Computed values

Calculations on monoclinic Ra2AcNbO6 [P2_1] with DFT-HSE06 yield a formation energy of -2.9 eV per atom. With DFT-r2SCAN, we obtain for VCrBe4 [P-3m1] a volume of 10 Å³ per atom. Calculations on orthorhombic GdScTa2B6 [Pmn2_1] with DFT-r2SCAN yield a net magnetic moment of 0.7 μB per atom. With r2SCAN+U, we obtain for K4Co3F12 [C2/m] a density of 3.60 g/cm³ and an energy above competing phases of 1 meV/atom. As measured, VOF2 (phase not stated) has a density of 3.396 g/cm³ (293 K, pycnometry). With r2SCAN+rVV10, we obtain for tetragonal vanadium(IV) oxyfluoride (VOF2) [P4/nmm] a density of 3.19 g/cm³, an energy above competing phases of 44 meV/atom and a cohesive energy of 5.38 eV/atom. Calculations on trigonal plutonium(III) oxysulfide (Pu2O2S) [P-3m1] with DFT-r2SCAN yield a largest atomic moment of 4.31 μB. Calculations on LiLa3SnS7 [P63] with r2SCANh yield a formation energy of -2.0 eV per atom. Experiment gives Ca2Mg(PO4)2·2H2O (P-1) a volume of 9.77 Å³/atom (diffraction). Calculations on collinsite (Ca2Mg(PO4)2·2H2O) with DFT-HSE06 yield a volume of 10 Å³ per atom.